Computed values

When AgIO4 in I41/a is calculated with HSE, the theoretical band gap is 1.50 eV. In the lab, AgIO4 (I41/a) shows an optical gap of 1.69 eV (powder, direct, UV-vis diffuse reflectance). We ran r2SCAN+rVV10 on CaThBi4 in Cmcm and found that its density is 9.87 g/cm³, its energy above competing phases is 6 meV/atom, its cohesive energy is 3.79 eV/atom and its states at Fermi level is 0.39 per eV per atom. When HfO2: monoclinic HfO2 with 1 Ti added, and 1 Hf and 1 O removed, structure 07a7be is calculated with our DFT code (PBEsol), the energy from the start is -0.30 eV. When RhSn in Pnma is calculated with r²SCAN, the volume is 18.7 Å³ per atom. Measurements on RhSn (P213) find a volume of 16.92 Å³/atom (diffraction). When WZ AlAs is calculated with QSGW with the vertex, the band gap by QSGW with the vertex is 2.82 eV and the least direct gap by QSGW with the vertex is 2.97 eV. As measured, AlAs (cubic, F-43m) has a smallest direct gap of 2.95 eV. As measured, AlAs (zincblende, F-43m) has a band gap of 2.15 eV (300 K, indirect). When the C15b LaMgNi4 (100) surface is calculated with r²SCAN, the surface energy is 1.41 J/m². We ran our DFT code (PBE) on Pt3Au/Ir(111) at +1.5% strain, 120 °C and found that its lowest exchange energy with the second layer is 0.79 eV, its desorption temperature is 401 K and its CO coverage is 0.49 ML. When MgBe2O3 in Cmc21 is calculated with HSE, the theoretical band gap is 7.21 eV. We ran r²SCAN on melilite-type Y2Be2GeO7 and found that its magnetic moment is 0.00 μB per atom. When Nd2Ru2SnC in Immm is calculated with r²SCAN, the density is 8.04 g/cm³, the energy above competing phases is 23 meV/atom and the states at Fermi level is 0.26 per eV per atom. When GaAsO4 in P21/c is calculated with r²SCAN, the volume is 9.5 Å³ per atom. As measured, GaAsO4 (P3121) has a volume of 13.63 Å³/atom (293 K, diffraction). When WS2 containing 10^17.5 Nb atoms/cm³, grown at 1025 °C and anion richness 0.7 (0 = anion-poor, 1 = anion-rich) is calculated with our DFT code (r2SCAN), the log10 of the holes per cm³ is 17.17, the acceptor level is 0.110 eV, the log10 of the solubility per cm³ is 20.76 and the supersaturation is -1.48 eV. When LiSi11BO24 in P1 is calculated with DD-r2SCANH, the theoretical band gap is 10.47 eV. When WIr2 in Pnma is calculated with DFT-LDA, the formation energy is -0.37 eV per atom. We ran r²SCAN on BeAl2S4 in Fd-3m and found that its volume is 16.4 Å³ per atom. When Gd7Y3Pd6 in P-62m is calculated with r²SCAN, the formation energy is -0.62 eV per atom. When CsRbI in R3m is calculated with vdW-DF-cx, the formation energy is -0.98 eV per atom. We ran r²SCAN on the Ba2NiSi3 (10-10) surface in P-62m (spin-unpolarized) and found that its surface energy is 0.62 J/m². We ran VASP (RPBE) on osmium (0001) held at 160 °C under a pressure of 100 Pa and found that its lowest exchange energy with the second layer is 0.00 eV, its barrier of O + H is 1.48 eV, its barrier of OH + H is 0.95 eV and its log10 of the cleaning time in seconds is 4.73. When UNiAs2 in P4/nmm is calculated with r²SCAN, the largest atomic moment is 2.18 μB, the magnetisation is 0.00 T, the size of the spin polarisation at Fermi level is 0.0 % and the lead of parallel spins over the best other order is -12 meV per magnetic atom. We ran r²SCAN on monoclinic CuF2 in P21/c and found that its volume is 11.5 Å³ per atom. Experimentally, it has a volume of 11.57 Å³/atom (diffraction). When the ZrTe (001) surface in P4/nmm is calculated with GGA-PBE, the surface energy is 0.05 J/m². When CeZr3 in Pm-3m is calculated with GGA-PBE, the formation energy is 0.12 eV per atom. We ran r²SCAN on ThNiC2 in Amm2 and found that its volume is 13.4 Å³ per atom.